Computed values

GeHfSn2O8 (P-4m2) | HSE06@PBE | calculated E_gap 4.67 eV
LaLuRh6B4 (P6/mmm) | SevenNet-0 (machine-learned potential) | Debye temperature ΘD from the average sound velocity 360.2 K
ordered Sn0.5Si0.125Ge0.375 (P3m1), +3% biaxial strain in the (0001) plane, indexed on the ordered cell | DFT-PBEsol | density of electronic states g(E) within roughly 0.4 eV on either side of the Fermi level 0.147 states/eV per atom
antifluorite Li2S (Fm-3m) | BLYP (remark: doubtful: it includes the strain energy of another functional's geometry) | heat of formation -1.49 eV per atom [measured: formation enthalpy -441.4 kJ/mol (298 K)]